DFT results

| Formula | Symmetry | System | lab value | Method | Remark | Result |
|---|---|---|---|---|---|---|
| LuPb | Cmcm | on the lattice of ScPb | - | HSE | - | computed E_gap 0.00 eV |
| Hf3N4 (hafnium(IV) nitride) | C2/m | biaxial ε∥ = -2.25%, (001) plane | unstrained Hf3N4 (I-43d): band gap 2.05 eV (soft X-ray absorption and emission spectroscopy) | HSE | - | computed smallest direct gap 1.833 eV |
| Ga2AlBAs4 | P3m1 | - | - | HSE | - | electron effective mass 0.13 m_e |
| HfO2 | Pa-3 | on the lattice of PtO2 | - | r²SCAN | - | mean NN distance 2.009 Å; mean distance d_avg of the 6 nearest atoms from the Hf site 2.009 Å |
| MgCuAl | Cmcm | - | - | LDA | - | computed E_gap 0.00 eV |
| ZrTeS4 | P2/m | sheared by +1.8% between the [100] and [010] axes | - | r2SCAN+D3(BJ) | without LO-TO splitting | maximum zone-center phonon frequency (no LO-TO splitting) 318 cm-1 |
| ordered Ac2NOBr0.5Cl0.5 | C222 | - | - | LDA | doubtful | reciprocal of the direction-averaged inverse hole effective mass 1.329 m_e |
| Pt5Cu | Cmmm | - | - | HSE | - | lowest ω_opt(Γ) (< 0 if imaginary) 96.18 cm-1 |
| Ru2CuAl | Pmmm | in the unit cell of Pt2CuAl | - | HSE | - | near-Fermi-level density of states (DOS, window half-width ≈ 0.2 eV) 0.855 states/eV per atom; average Fermi velocity 4.320 10⁵ m/s |
| CsRbK2Au2Bi2 | Pm | - | - | r2SCAN+D3(BJ)-ATM | - | electron effective mass 0.27 m_e |
| InPO4 | Cmmm | +5.4% shear strain between [010] and [100] | - | HSE | without LO-TO splitting | maximum zone-center phonon frequency (no LO-TO splitting) 894 cm-1 |
| Sr2NbO4 | I4/mmm | uniaxial strain ε = +2% along [110] | - | OFR2 | - | near-Fermi-level density of states (DOS, window half-width ≈ 0.2 eV) 0.417 states/eV per atom; strain energy per atom 2.305 meV/atom; stress along the uniaxial loading direction (positive for tension) 2.607 GPa |
| TiPdS2 | R-3m | - | - | GGA-PBEsol | - | direction-averaged ρλ 14.12 10⁻¹⁶ Ω m²; basal-plane ρλ 15.72 10⁻¹⁶ Ω m²; c-axis resistivity–mean free path product 11.74 10⁻¹⁶ Ω m²; VRH Poisson's ratio 0.344; longitudinal sound velocity vl (polycrystalline) 5.152 km s⁻¹; polycrystalline shear wave velocity 2.516 km s⁻¹ |
| HfS | P63/mmc | - | - | GGA-PBEsol | - | basal-plane ρλ 19.32 10⁻¹⁶ Ω m²; c-axis resistivity–mean free path product 21.96 10⁻¹⁶ Ω m² |
| L12 Ni3Pd | Pm-3m | - | - | HISS | - | lowest ω_opt(Γ) (< 0 if imaginary) 151.4 cm-1 |
| BCl3 (boron trichloride) | P63/m | pressure: 2 GPa | - | r2SCAN+D3(BJ) | - | lowest ω_opt(Γ) (< 0 if imaginary) 62.75 cm-1 |
| rock-salt strontium oxide | Fm-3m | biaxial ε∥ = +0.8%, (001) plane | - | rigid-ion Morse (force field) | - | strain energy per atom 1.246 meV/atom; half-trace of the in-plane stress tensor (compression negative) 1.433 GPa |
| LaAuSi | Pmmm | - | - | r2SCAN+D3(BJ) | - | near-Fermi-level density of states (DOS, window half-width ≈ 0.2 eV) 0.425 states/eV per atom |
| NiCoGa2 | P4/mmm | - | - | PET-OMat-S (machine-learned potential) | - | ΔHf -0.30 eV atom⁻¹ |
| Ag5Zn | Pmmm | - | - | GAM | - | ΔHf -0.01 eV atom⁻¹ |
| CaZnSe2 | R-3m | - | - | r2SCAN+D3(BJ) | - | computed smallest direct gap 2.442 eV |
| NiSnF6 | R-3 | uniaxial strain ε = -3% along [0001] | - | HSE | - | largest atomic spin magnetic moment 1.817 μ_B; strain energy per atom 2.228 meV/atom; stress along the uniaxial loading direction (positive for tension) -1.635 GPa |
| ordered RbAuSe0.5Te0.5 | Amm2 | - | - | LDA | - | mean atomic volume 32.1 Å³/atom |
| Sn3Ge5 | P-43m | - | - | GFN1-xTB (tight binding) | - | ΔH_mix from the Fd-3m end members Ge and Sn -183.0 meV/atom |